Calculated properties

When ordered CdS0.5Se0.5 (I2_12_12_1) is calculated with PBEsol, the formation enthalpy is -0.6 eV atom⁻¹.
We ran PBEsol on zinc-blende Si0.5Ge0.5 (F-43m) (under biaxial strain of -2.25% in the (001) plane) (remark: without LO-TO splitting) and found that its maximum zone-center phonon frequency (no LO-TO splitting) is 424 cm-1. As measured, Si0.5Ge0.5 (diamond-type random alloy, Fd-3m) has a highest zone-centre phonon of 490 cm⁻¹ (film, 300 K, Raman scattering).
When ordered SnZr0.5Ti0.5O3 (Amm2) is calculated with PBEsol, the electron effective mass is 0.32 m₀.
When CuGaSeTe (Cc) (-1% biaxial strain in the (100) plane) is calculated with PBE, the maximum distance from Cu to its first-shell neighbors is 2.574 angstrom and the lattice strain perpendicular to the (100) planes is 0.629 %.
We ran PBEsol on a sheet of Hf3TiS8 (+1% biaxial strain in its plane) and found that its electron affinity (EA) is 5.6 eV.
When LuNbO2 (R-3m) is calculated with PBEsol, the ρ is 10.84 g/cm3, the average nearest-neighbor distance is 2.238 angstrom, the cell length a is 3.225 angstrom, the lattice parameter c is 15.29 angstrom and the average distance from the Lu site to its 6 nearest neighbors is 2.218 angstrom.
We ran PBEsol on Hf2ZrO6 (P-3m1) (on the lattice of Hf2TiO6) and found that its direction-averaged hole mass m_h (harmonic mean) is 0.698 m₀.
We ran PBEsol on TeO2 (P42/mnm) (remark: doubtful) and found that its density of states N(E) averaged over approximately E_F ± 0.2 eV is 0.051 states/eV per atom.
We ran PBE on ordered Mg0.5Cd0.5Se (R3m) (under biaxial strain of -1% in the (10-10) plane) (remark: doubtful) and found that its static dielectric constant κ is 9.
When C14 Laves phase TaCo2 is calculated with PBE, the calculated electronic band gap is 0.0 eV.
When ordered Cd0.75Hg0.25Se0.5Te0.5 (Pmm2) (under biaxial strain of -3% in the (001) plane) is calculated with MACE-MPA-0 (machine-learned potential), the cell volume per atom is 33 Å³/atom.
We ran PBE+D3(BJ) on SbSeI (Pnma) (-2.4% biaxial strain in the (100) plane) and found that its cell volume per atom is 30 Å³/atom. In experiments on unstrained SbSeI (Pnma), the volume is 31.15 Å³/atom (diffraction).